Computed values

## orthorhombic Bi<sub>2</sub>Co<sub>2</sub>ScTa (Pmn2<sub>1</sub>, #31), (010) surface plane, 8.6 Å thick layer
HSE03+SOC results
ionization potential: 4.26 eV

## cubic AlNiPdTi (F-43m, #216)
SevenNet-l3i5 (machine-learned potential) results
elastic constant C11: 146.2 GPa
elastic constant C12: 148.0 GPa
elastic constant C44: 51.15 GPa

## monoclinic BaFeN<sub>3</sub> (C2/m, #12), (010) surface plane, 4.4 Å thick layer
DFT-r2SCAN results
mean distance to the nearest neighbour: 1.683 Å
distance between the film's outermost nuclei: 2.108 Å
shortest distance between two atoms: 1.172 Å

## ZrTiSe2Te2, Br substituting for Te (site 4 of 4) in a sheet, 1 in 12
r2SCAN+D3(BJ) results
remark: doubtful
work function: 4.98 eV

## rhombohedral Ga<sub>8</sub>GePt<sub>6</sub> (R-3, #148), (10-11) surface plane, 11.8 Å thick layer
DFT-HSE06 results
remark: doubtful: it includes the strain energy of another functional's geometry
surface energy: 1.37 J/m²

## FeOBr (P2/c), neutral Br vacancy, 24-atom cell
rVV10 results
remark: doubtful
net spin moment of the cell: 0.024 μB
largest spin moment on one atom: 3.438 μB

## tetragonal ordered PbS<sub>0.5</sub>Se<sub>0.5</sub> (I4<sub>1</sub>/amd, #141), (101) surface plane, 10.7 Å thick layer
HSEsol results
ionization potential: 4.87 eV

## tetragonal Bi<sub>2</sub>Ca<sub>3</sub>O<sub>2</sub>Sr<sub>2</sub> (P-4m2, #115)
DFT-r2SCAN results
energy of formation: -1.97 eV per atom

## Y4Co2Pd (C2/m)
DFT-r2SCAN results
lattice constant a: 8.231 Å
lattice constant b: 4.753 Å
lattice constant c: 8.218 Å
density: 6.356 g/cm³
mean distance to the nearest neighbour: 2.879 Å
mean distance from Co to its 8 nearest neighbours: 2.910 Å

## monoclinic ordered In<sub>0.25</sub>Ga<sub>0.75</sub>P<sub>0.5</sub>Sb<sub>0.5</sub> (C2, #5)
PBEsol+D3(BJ) results
mean electron mass: 0.04 electron masses

## orthorhombic Al<sub>4</sub>GaIr (Fddd, #70), substitutional iron on the iridium site, substitution level 1/4
vdW-DF2 results
remark: doubtful: it includes the strain energy of another functional's geometry
substitution energy: 2.24 eV

## monoclinic Te<sub>3</sub>TiZr (P2<sub>1</sub>/m, #11), (010) surface plane, 7.6 Å thick layer
SCAN+rVV10 results
remark: doubtful: it includes the strain energy of another functional's geometry
surface energy: 0.78 J/m²

## Na2CdBr4 (Cmmm), neutral Br vacancy (4-fold site), 28-atom cell, from the pure elements
r2SCAN+SOC results
remark: doubtful: it includes the strain energy of another functional's geometry
defect formation energy: 3.76 eV

## monoclinic C<sub>3</sub>Hf<sub>2</sub>Nb<sub>2</sub> (C2/m, #12)
DFT-HSE06 results
theoretical band gap: 0.00 eV

## orthorhombic PtS<sub>2</sub> (Pbca, #61), 2D sheet, thickness of 4 layers
DFT-HSE06 results
theoretical band gap: 2.21 eV
measured: PtS2 (1T layered, P-3m1): band gap = 1.03 eV (few layers, film, 3.8 nm, 77 K, STS)

## As<sub>3</sub>Fe<sub>2</sub>Ti<sub>4</sub>, (010) surface slab, film thickness ca. 11 Å, Miller–Bravais indices {10-10} in the hexagonal parent, Zr substitution at the outermost Ti positions
PBEsol+DMFT results
largest lasting moment of a d shell in the paramagnet: 1.557 μB
largest instantaneous moment of a d shell: 2.210 μB
mass enhancement of the quasiparticles: 2.110